Simulation summary

| Formula | Space group | Case | Theory | Remark | Result | measured |
|---|---|---|---|---|---|---|
| rhombohedral La₄Mn₃O₁₂ | R3̄ | - | PBE+U | - | formation energy -2.96 eV per atom | - |
| ZrSSe | - | nanosheet, in the SnSSe lattice | HSEsol | - | ionization energy 6.42 eV | - |
| YNbO4 | P-4m2 | - | optB88-vdW | - | volume 11.7 Å³ per atom | YNbO4 (C2/c): volume = 12.22 Å³/atom (diffraction) |
| AlGa2P3 | I-4m2 | - | SevenNet-0 (machine-learned potential) | - | shear modulus (Hill average) 28.50 GPa; Young's modulus (Hill average) 75.87 GPa; elastic constant C11 117.1 GPa; elastic constant C12 47.46 GPa; elastic constant C13 60.43 GPa; elastic constant C33 102.3 GPa | - |
| diopside (CaMgSi2O6) | C2/c | -1% biaxial strain in the (001) plane | DFT (LDA) | - | electron effective mass 0.45 electron masses | - |
| trigonal Hg₃SeTe₂ | P3m1 | in the Cd₃SeTe₂ lattice | PET-OMAD-S (machine-learned potential) | - | bulk modulus 46 GPa | - |
| Hf4CN3 | C2/m | +1.5% biaxial strain in the (001) plane | DFT-PBE | - | volume 12.1 Å³ per atom | - |
| epsilon-tantalum nitride | P6̄2m | - | DFT-PBE | - | elastic constant C33 652.5 GPa; elastic constant C44 186.2 GPa; Poisson's ratio (Hill average) 0.253; longitudinal speed of sound in a polycrystal 6.263 km/s; transverse speed of sound in a polycrystal 3.604 km/s; elastic Debye temperature 527.1 K | - |
| orthorhombic LiAlTaP₃ | Ama2 | - | PET-MAD-S 1.6 (machine-learned potential) | - | lowest optical phonon at the zone centre (negative if imaginary) 25.01 cm⁻¹ | - |
| NbWSe4 | - | sheet | GFN1-xTB (tight binding) | - | density of states within about 0.2 eV of the Fermi level 0.679 states/eV per atom | - |
| CsCl-type nickel monosilicide | - | - | DFT-PBE | without LO-TO splitting | highest zone-center phonon 215 cm⁻¹ | NiSi (Pnma): highest zone-centre phonon = 398 cm⁻¹ (film, Raman scattering at room temperature) |
| chalcopyrite BeSiN2 | I-42d | +0.8% uniaxial strain along [001] | MACE-MPA-0 (machine-learned potential) | - | volume 8.5 Å³ per atom | unstrained BeSiN2 (Pna21): volume = 8.36 Å³/atom (diffraction) |
| Fe2Co2BC | Pm | -3% uniaxial strain along [100] | DFT-PBEsol | - | lattice constant a 4.225 Å; lattice constant b 2.868 Å; lattice constant c 4.545 Å; density 7.609 g/cm³; mean distance to the nearest neighbour 1.887 Å; shortest distance from C to its first shell of neighbours 1.863 Å | - |
| orthorhombic Ti₂GaAl | Pmmm | under biaxial strain of -2% in the (001) plane | DFT-PBE | - | strain normal to the (001) plane 1.860 % | - |
| cubic Mg₄TiSnO₈ | F4̄3m | sheared by +1.5% between the [110] and [001] axes | DFT-HSE06 | - | calculated smallest direct gap 4.730 eV | - |
| trigonal CdZnS₂ | P3m1 | +1% uniaxial strain parallel to [0001] | DFT-PBEsol | without LO-TO splitting | highest zone-center phonon 321 cm⁻¹ | - |
| YGe2TaO6 | Fm-3m | - | DFT-PBEsol | - | electron effective mass 0.28 electron masses | - |
| orthorhombic NbTiV₂Si₄ | Pmmm | under biaxial strain of +2% in the (010) plane | DFT-PBEsol | doubtful | energy relative to the unstrained cell 10.35 meV/atom | - |
| RhCu | Cmmm | - | DFT (LDA) | - | density of states within about 0.2 eV of the Fermi level 1.200 states/eV per atom; mean Fermi velocity 3.631 10⁵ m/s | - |
| orthorhombic HfSn₂SiO₈ | Cmmm | - | MACE-MPA-0 (machine-learned potential) | - | formation energy -2.44 eV per atom | - |
| rhombohedral BaFe₂HfO₆ | R3 | under biaxial strain of -2.4% in the (0001) plane | DFT-PBEsol | - | strain normal to the (0001) plane 2.111 % | - |
| trigonal MgNi₂O₃ | P3̄m1 | - | PET-OMat-S (machine-learned potential) | - | lowest optical phonon at the zone centre (negative if imaginary) 157.9 cm⁻¹ | - |
| trigonal CrNiTe₂ | P3̄m1 | -3% uniaxial strain parallel to [112̄0] | DFT-PBE | - | volume 20.5 Å³ per atom | - |
| TaNbVN3 | P3m1 | +2.4% biaxial strain in the (0001) plane | DFT-PBE | - | lattice constant a 2.970 Å; lattice constant c 8.369 Å; density 9.525 g/cm³; mean distance to the nearest neighbour 2.195 Å; shortest distance from Ta to its first shell of neighbours 2.228 Å; longest distance from Ta to its first shell of neighbours 2.239 Å | - |